DFT results

1. Fe2Pt3 [Fdd2]: PET-OMat-S (machine-learned potential) B0 201 GPa
2. cubic MoFe2Al [Fm-3m, No. 225], (110) slab, 8.2 Å film: DFT-LDA (remark: not the ground state; doubtful) WF 4.95 eV
3. orthorhombic Ni5Hg [Cmmm, No. 65]: PBEsol+DMFT maximum long-time d-shell magnetic moment in the paramagnetic phase 0.312 μ_B, largest instantaneous d-electron local moment 1.017 μ_B, quasiparticle mass renormalisation 2.303
4. Ac4Cd4As3PO4 [I4mm]: DFT (PBEsol) heat of formation -1.84 eV/atom
5. hexagonal Y2LuScO6 [P-6m2, No. 187], (11-20) slab, 7.2 Å film: SCAN+rVV10 (remark: doubtful: it includes the strain energy of another functional's geometry) surface energy per unit area 1.51 J/m²
6. rhombohedral TiRu4NiAl2 [R-3m, No. 166]: r2SCAN meta-GGA cell parameter a 4.219 Å, cell length c 20.60 Å
7. monoclinic Si4Se3S [C2, No. 5]: vdW-DF2 cell volume per atom 27.8 Å³ per atom
8. MgAc2O4 [I4/mmm]: MACE-MPA-0 (machine-learned potential) G_Hill 72.84 GPa, Young's modulus E in the Hill approximation 182.7 GPa, second-order elastic constant C11 229.8 GPa, second-order elastic constant C12 53.81 GPa, second-order elastic constant C13 82.14 GPa, second-order elastic constant C33 221.0 GPa
9. orthorhombic BaCaAu10 [Pmmm, No. 47], neutral Ca_Au (site 4 of 5), 24-atom cell: DFT (PBEsol) mean density of states in a window of roughly ±0.4 eV centred on EF 0.407 states/eV per atom
10. tetragonal CsNi2F6 [I41/amd, No. 141], neutral Vac_Cs, 36-atom cell: HSE12s (remark: doubtful: the cells may be in different spin or electronic states, so their differences needn't come from the stated change) largest local magnetic moment (spin contribution) 1.702 μ_B
11. WAlO4 [Cmmm], K substituting for W, 1 in 4: vdW-DF-C09 mean density of states in a window of roughly ±0.4 eV centred on EF 0.059 states/eV per atom
12. tetragonal Ca2AsH [P4/nmm, No. 129], (100) slab, 4.4 Å film: DFT (PBEsol) theoretical direct band gap 1.901 eV
13. monoclinic Co2SnGe [P21/c, No. 14], (001) slab, 5.4 Å film: r2SCAN meta-GGA theoretical bandgap energy 0.00 eV
14. orthorhombic NiMoO4 [Cmcm, No. 63]: r2SCAN meta-GGA conduction-band effective mass 2.37 m₀
15. Ge, Mo_Ge, 1 in 54: r2SCAN meta-GGA cell parameter a 5.681 Å, average of the 4 shortest interatomic distances from the doping site 2.494 Å, volume change per atom 0.396 %
16. tetragonal Ir2Rh [P4/mmm, No. 123], neutral Ir_Rh, 54-atom cell: HSE06 hybrid DFT mean density of states in a window of roughly ±0.4 eV centred on EF 0.791 states/eV per atom
17. cubic Fe11Si5 [Pm-3m, No. 221], Sn_Fe (next to 8 Fe), 4.55% Sn: optB88-vdW mean density of states in a window of roughly ±0.4 eV centred on EF 0.690 states/eV per atom, spin polarization around the Fermi energy 36.45 %, net spin magnetization integrated over the cell 20.24 μ_B, largest local magnetic moment (spin contribution) 2.543 μ_B
18. Ta3Pd [Cmmm], (100) surface, 8.6 Å film: HSE06 hybrid DFT (remark: doubtful: it includes the strain energy of another functional's geometry) surface energy per unit area 2.71 J/m²
19. monoclinic Pd2Ag5 [C2/m, No. 12], neutral Vac_Pd, 28-atom cell, Ag-rich: PET-MAD-S 1.6 (machine-learned potential) defect formation enthalpy ΔHf 0.71 eV
20. hexagonal CaMg14Hf [P-6m2, No. 187], Li_Mg (next to 2 Ca and 10 Mg), 1 in 28: HSE06 hybrid DFT (remark: doubtful: it includes the strain energy of another functional's geometry) substitution energy -0.02 eV
21. hexagonal ScGaO3 [P63cm, No. 185]: SCAN (remark: doubtful: it includes the strain energy of another functional's geometry) heat of formation -3.02 eV/atom
22. Sr2Au2Al [Fdd2]: DFT (PBEsol) cell volume per atom 25.9 Å³ per atom
23. PtS [P42/mmc], Mo substituting for Pt, 5% Mo: WC (remark: doubtful: the moment doesn't fit the electron count, so bands are partly filled on this k-mesh) net spin magnetization integrated over the cell 0.541 μ_B, largest local magnetic moment (spin contribution) 0.363 μ_B
24. monoclinic Mg2CdHgSeTe3 [Pm, No. 6]: PET-MAD-S 1.6 (machine-learned potential) G_Hill 12.68 GPa, Young's modulus E in the Hill approximation 34.30 GPa, maximum phonon frequency at Γ (simulation cell) 264.9 1/cm, Mg2Cd2SeTe3–Mg2Hg2SeTe3 mixing energy (Pm endmembers as reference) 0.142 meV per atom, polycrystalline Poisson's ratio ν (Hill average) 0.353, longitudinal wave velocity of the polycrystalline aggregate 3.272 km s⁻¹
25. antifluorite Li2S [Fm-3m, No. 225]: DFT (PBEsol) cell volume per atom 15.1 Å³ per atom; vs measured: volume 15.62 Å³/atom (diffraction)
26. rhombohedral Ba3W2O9 [R-3c, No. 167], Hf_Ba, 1 in 6: r2SCAN meta-GGA theoretical largest eigenvalue gap in the neighborhood of the Fermi level 2.523 eV, theoretical HOMO-LUMO energy gap ΔEHL 1.143 eV
27. orthorhombic Ta2CN [Cmc21, No. 36], B_N, 1 in 8: r2SCAN-L mean density of states in a window of roughly ±0.4 eV centred on EF 0.599 states/eV per atom
28. orthorhombic Ca3SiO [Imma, No. 74], Na_Ca (11-fold site), 1 in 18: r2SCAN meta-GGA substitution energy 1.25 eV
29. tetragonal NaBeP [P4/nmm, No. 129]: r2SCAN meta-GGA theoretical direct band gap 2.008 eV
30. orthorhombic Sc2Te3 [Immm, No. 71], (010) slab, 17.3 Å film: BEEF-vdW valence band maximum below the vacuum level 5.15 eV
31. orthorhombic Mn2Fe4Ni [Imm2, No. 44]: r2SCAN meta-GGA net spin moment 2.74 μB/atom
32. hexagonal ZrRhSn [P-62c, No. 190], Ir_Rh (9-fold site), 1 in 12: DFT (PBEsol) mean density of states in a window of roughly ±0.4 eV centred on EF 0.413 states/eV per atom